First-principles data

revPBE run on half-Heusler ErPdBi finished: cell parameter a = 6.738 angstrom; vs measured: a = 6.595 Å (300 K, powder X-ray diffraction)